crystal, symmetry, system, method, remark, result, observed
Na3ZrF8, Cmcm, "neutral Zr-on-Na antisite (site 2 of 2), 24-atom cell, from the pure elements", BLYP, doubtful: it includes the strain energy of another functional's geometry, formation enthalpy -7.49 eV, -
cubic W-Fe-Al compound WFe2Al, #225, -, DFT (r2SCAN), not the ground state, "near-Fermi-level density of states (DOS, window half-width ≈ 0.2 eV) 0.704 states/eV per atom; Fermi velocity averaged over the Fermi surface 1.943 10⁵ m/s; spin polarisation of the electronic states near the Fermi level 92.51 %; highest spin moment of any atom 0.694 Bohr magnetons", -
InAlO3, Cm, -, DFT (LDA), -, cell volume per atom 10.8 Å³/atom, -
GeBiSbTe4, -, freestanding sheet, DFT (r2SCAN), doubtful, ionisation energy 5.38 eV, -
trigonal Ge2Bi2Te5, -, -, r2SCAN+rVV10, -, length of lattice vector a 4.304 angstrom; unit cell dimension c 17.49 angstrom, "a = 4.3, c = 17.366 Å (trigonal, 293 K)"
monoclinic aluminum indium gallium nitride (AlIn2GaN4), #6, -, DFT-PBE, -, transverse elastic wave velocity in the polycrystal 3.511 km/s; Debye temperature from elastic constants 488.7 K, -
monoclinic Hf2ZrTi3NiAl2, #6, -, SevenNet-0 (machine-learned potential), -, arithmetic mean of the Voigt and Reuss shear moduli 17.94 GPa; isotropic Young's modulus in the Voigt–Reuss–Hill (VRH) scheme 50.83 GPa; largest normal-mode wavenumber at the simulation cell's Brillouin-zone center 275.4 1/cm; mixing enthalpy with respect to Amm2 Hf3Ti3NiAl2 and Amm2 Zr3Ti3NiAl2 4.454 meV per atom, -
orthorhombic cesium iodide (CsI3), #62, "(001) surface, 10.1 Å thick film", DFT (LDA), doubtful: it includes the strain energy of another functional's geometry, specific surface energy 0.14 J/m², -
Hf2RuNi, P4/mmm, -, MACE-MPA-0 (machine-learned potential), -, arithmetic mean of the Voigt and Reuss shear moduli 49.86 GPa; isotropic Young's modulus in the Voigt–Reuss–Hill (VRH) scheme 135.1 GPa; elastic constant C11 247.9 GPa; elastic constant C12 116.0 GPa; elastic constant C13 123.0 GPa; elastic constant C33 189.0 GPa, -
(100)-oriented tetragonal Bi2OSe2 surface, #129, 6.1 Å thick film, DFT-PBEsol, -, specific surface energy 0.63 J/m², -
trigonal lithium tin nitride (Li2SnN2), #164, "(11-20) surface, 4.9 Å thick film", hybrid DFT (HSE06), -, conduction band minimum below the vacuum level 3.42 eV, -
orthorhombic platinum nickel germanide (PtNiGe2), #26, -, DFT-PBEsol, -, cell volume per atom 14.6 Å³/atom, -
tetradymite-type Bi2Se2Te, -, "freestanding sheet, thickness 1 layer", DFT-PBE, -, computed band gap 1.15 eV, "bulk Bi2Se2Te (alloy, R-3m): band gap 0.25 eV (ARPES at 10-80 K)"
rhombohedral Al8AsP3Sb4, #160, -, hybrid DFT (HSE06), doubtful: it includes the strain energy of another functional's geometry, mixing enthalpy with respect to R3m Al2AsSb and R3m Al2PSb 1.087 meV per atom, -
(110)-oriented cubic ZrSiO4 surface, #216, 8.8 Å thick film, HSE06@PBE, -, ionisation energy 7.17 eV, -
(010)-oriented orthorhombic Nb-W compound NbW2 surface, #69, 4.6 Å thick film, PET-OMat-S (machine-learned potential), -, specific surface energy 2.76 J/m², -
orthorhombic GeSi3O8, #71, "Al_{Si} center (site 1 of 2), 1 in every 9 substituted", DFT-PBEsol, -, length of lattice vector a 5.485 angstrom; lattice parameter b 6.018 angstrom; unit cell dimension c 6.029 angstrom; average bond length at the dopant site (6 nearest neighbors) 1.865 angstrom; change in average atomic volume 1.179 %, -
rubidium gallium fluoride (RbGaF4), -, "thin film exposing the (100) face, thickness t ≈ 7 Å (ordered-cell indices), Cl substitution at the outermost F sites", HSE06@PBE, -, ionisation energy 9.22 eV, -
anatase TiO2, #141, -, hybrid DFT (HSE06), -, computed band gap 3.59 eV, band gap 3.3 eV (anatase)
monoclinic In2Ga4P3As3, #8, -, DFT-PBE, -, average electron effective mass 0.04 m₀, -
(010)-oriented orthorhombic Fe-Ni compound Fe3Ni2 surface, #69, 7.5 Å thick film, EAM (force field), -, specific surface energy 1.62 J/m², -
(11-20)-oriented trigonal Cd2SSe surface, #156, 6.3 Å thick film, hybrid DFT (HSE06), -, conduction band minimum below the vacuum level 3.66 eV, -
TiNiGe2, Pmn21, "(100) surface, 5.8 Å film", DFT-PBEsol, -, workfunction 4.52 eV, -
rock-salt SnAs, #225, "Ge_{As} center, 1 in every 16 substituted", DFT (r2SCAN), doubtful: it includes the strain energy of another functional's geometry, ΔE_sub 0.65 eV, -
trigonal HfSSe, #156, "Te_{Se} center (site 1 of 3), 1 in every 12 substituted", PBE0, -, computed width of the largest electronic gap close to E_F 1.188 eV; computed HOMO-LUMO energy gap ΔE_HL 1.188 eV, -
hcp Cu, P63/mmc, "(0001) surface, 10.3 Å film", revPBE, -, specific surface energy 1.19 J/m², Cu (Fm-3m): mean surface energy 1.67 J/m²
orthorhombic zirconium arsenide (ZrAs2), #62, "(001) surface, 18.0 Å thick film", DFT-PBEsol, -, mean NN distance 2.668 angstrom; distance between the top and bottom atomic planes of the slab 16.67 angstrom; closest atom–atom distance 2.579 angstrom, -
tetragonal rhenium molybdenum oxide (Re3MoO12), #123, -, DFT-PBE, -, enthalpy of formation -1.69 eV atom⁻¹, -
triclinic Mn-Al compound Mn4Al11, #2, "Cr_{Mn} center (site 1 of 2), 1 in every 8 substituted", DFT-PBE, -, ΔE_sub 0.52 eV, -
cubic cesium scandium silver chloride (Cs2ScAgCl6), #225, "neutral Vac_{Cs} center, 30-atom host supercell, chemical potentials taken from the elemental phases", AM05, doubtful: it includes the strain energy of another functional's geometry, formation enthalpy 5.47 eV, -
O1-NiO2, #164, "freestanding sheet, 4L", DFT (LDA), -, average electron effective mass 0.82 m₀, -
tetragonal Li-Pt-Cd-Zn compound LiPt3CdZn3, #115, "neutral Vac_{Zn} center (next to 4 Cd, 4 Pt and 4 Zn), 32-atom host supercell, chemical potentials taken from the elemental phases", r2SCAN+SOC, doubtful: it includes the strain energy of another functional's geometry, formation enthalpy 0.46 eV, -